compound & space group & system & method & compression modulus [GPa] & experimental value \\
\hline
tungsten molybdenum nitride WMoN2 & P3m1 & - & PET-OMAD-S (machine-learned potential) & 274 & - \\
cubic rubidium cadmium trichloride & - & same cell size and shape as CsCdCl3 & PET-OMAD-S (machine-learned potential) & 30 & - \\
Sc3Al2InN6 & C2/m & - & GGA-PBEsol & 212 & - \\
silver tungsten oxide AgWO3 & Pm-3m & - & GGA-PBE & 224 & - \\
rocksalt yttrium monosulphide & Fm-3m & - & r²SCAN & 100 & bulk modulus = 93 GPa (powder, high-pressure energy-dispersive XRD) \\
intermetallic CeLaCu4 & F-43m & - & PET-OMat-S (machine-learned potential) & 75 & - \\
potassium copper chromium oxide K3CuCr2O8 & P-3m1 & - & PET-OMat-S+D3(BJ) (machine-learned potential) & 49 & - \\
sodium arsenide NaAs & P4/mmm & - & PET-OMat-S (machine-learned potential) & 46 & - \\
Cu & Fm-3m & - & GFN1-xTB (tight binding) & 72 & bulk modulus = 140 GPa (293 K, soft) \\
cadmium indium vanadium oxide Cd2InVO6 & C2/m & - & MACE-MPA-0 (machine-learned potential) & 160 & - \\
intermetallic Co2Ni2Cu & R3m & - & EAM (force field) & 164 & - \\
zirconium bismuth phosphide Zr4Bi5P3 & Pm & - & PET-OMat-S (machine-learned potential) & 64 & - \\